| crystal | symmetry | system | theory | remark | result | experiment |
|---|---|---|---|---|---|---|
| InAl4P4Sb | Imm2 | - | SOGGA11 | - | min. optical phonon freq. at Γ (imag. as negative) 11.83 cm⁻¹ | - |
| CaCoSn | #129 | - | DFT (r2SCAN) | - | density of states within about 0.2 eV of the Fermi energy 0.681 states/eV per atom; spin polarisation in the vicinity of the Fermi level -19.04 %; maximum local spin moment 1.369 μ_B | - |
| BaIr2In9 | P6/mmm | - | vdW-DF-cx | - | density of states within about 0.4 eV of the Fermi energy 0.270 states/eV per atom | - |
| zinc blende magnesium selenide | - | - | hybrid DFT (HSE06) | - | theoretical Eg 3.7 eV | band gap = 4.05 eV (zinc blende, 300 K) |
| WPd2NiGe2 | #115 | - | SCAN | - | density of states within about 0.2 eV of the Fermi energy 0.959 states/eV per atom | - |
| InTlF6 | P-3 | - | hybrid DFT (HSE06) | - | mean atomic volume 17 Å3/atom | - |
| CoPt3 | #221 | - | mTASK | - | magnetization M 0.8 Bohr magnetons per atom | saturation moment per atom = 0.7 μB |
| Mo4C3 | #166 | - | DFT (r2SCAN) | - | ρ 8.716 g/cm^3; average nearest-neighbor distance 2.115 Å; length of lattice vector a 3.096 Å; lattice parameter c 28.91 Å; average distance from the Mo site to the atoms in its nearest-neighbour shell 2.154 Å | - |
| Ru4Ag2CuNi5 | #8 | Cm configuration, 44% heteroatomic pairs | DFT (r2SCAN) | - | density of states within about 0.4 eV of the Fermi energy 0.781 states/eV per atom; spin polarisation in the vicinity of the Fermi level -23.34 %; maximum local spin moment 1.738 μ_B | - |
| AlAsSiS | #156 | +1% (0001) biaxial strain | PBEsol+D3(BJ) | - | effective mass of electrons 0.42 m_0 | - |
| KNaPuCl6 | #8 | - | DFT (PBEsol) | - | mean atomic volume 29 Å3/atom | - |
| RbNa2Li3P2 | R-3m | - | DFT (r2SCAN) | - | compression modulus 23 GPa | - |
| Nb4Ni3Ir5 | #6 | - | DFT (r2SCAN) | - | ΔHf -0.4 eV atom⁻¹ | - |
| MoZnO2 | #166 | - | DFT (r2SCAN) | - | length of lattice vector a 2.795 Å; lattice parameter c 20.78 Å; ρ 6.848 g/cm^3; average nearest-neighbor distance 2.097 Å | - |
| Mo2IrCu2Pt3 | Pmm2 | - | hybrid DFT (HSE06) | - | density of states within about 0.2 eV of the Fermi energy 0.637 states/eV per atom | - |
| Ge2RhSe2Te2 | #12 | - | mBEEF | doubtful: it includes the strain energy of another functional's geometry | ΔHf -0.2 eV atom⁻¹ | - |
| CaRhSe3 | Cmcm | - | SevenNet-l3i5 (machine-learned potential) | without LO-TO splitting | highest phonon wavenumber at q = 0 (without LO–TO splitting) 214 cm⁻¹ | - |
| Ta4ZrC4 | #87 | - | DFT (r2SCAN) | - | density of states within about 0.2 eV of the Fermi energy 0.412 states/eV per atom | - |
| Ti3S2Se2Te2 | P3m1 | - | r2SCAN+D3(BJ) | - | mean atomic volume 23 Å3/atom | - |
| Li2CrBr5 | #8 | - | MACE-MPA-0 (machine-learned potential) | - | maximum phonon frequency at Γ (simulation cell) 331.7 cm⁻¹ | - |
| AgCu2I4 | #111 | - | hybrid DFT (HSE06) | doubtful: it includes the strain energy of another functional's geometry | ΔHf -0.4 eV atom⁻¹ | - |
| TaVSi2As2 | #99 | +2.4% (110) biaxial strain | r2SCAN-L | - | density of states within about 0.2 eV of the Fermi energy 0.270 states/eV per atom | - |
| SrIr3Ga2 | #191 | +2.25% shear, axes [1-100] and [11-20] | SG4 | - | energy difference ΔE with respect to the unstrained lattice 2.338 meV per atom; σ_shear 1.881 GPa | - |
| Cu2ZnI4 | Fmm2 | - | DFT (r2SCAN) | - | effective mass of electrons 0.26 m_0 | - |
| Ni2Cu2Zn | #166 | - | hybrid DFT (HSE06) | - | mean atomic volume 12 Å3/atom | - |
| FeIr4Ni2Pd | #6 | - | PBEsol+DMFT | - | largest long-lived d-shell local moment in the paramagnetic state 2.246 μ_B; largest instantaneous d-electron local moment 2.608 μ_B | - |
| Na2PtC6N6 | #162 | - | r2SCANh | - | theoretical Eg 6.9 eV | - |
| A15 Cr3Ir | - | +3% (001) biaxial strain | r2SCAN+rVV10 | - | density of states within about 0.2 eV of the Fermi energy 1.502 states/eV per atom; energy difference ΔE with respect to the unstrained lattice 33.68 meV per atom; mean in-plane stress σ∥ (positive = tensile) 14.03 GPa | - |
| hexagonal caesium nickel fluoride | #194 | antiferromagnetic order between adjacent (0001) planes | MGGAC | - | maximum local spin moment 1.771 μ_B | CsNiF3 (P63/mmc): ordered moment = 2.26 μB (for Ni, neutron diffraction) |
| Hf2TiCrN4 | #74 | - | DFT (r2SCAN) | - | mean atomic volume 10 Å3/atom | - |
| MgPd2Ag | #123 | - | r2SCAN+D3(BJ) | - | density of states within about 0.2 eV of the Fermi energy 0.246 states/eV per atom; average Fermi velocity 8.123 10⁵ m/s | - |
| vanadium(IV) sulfide | #194 | - | HSE06+D3(BJ) | - | theoretical Eg 0.0 eV | - |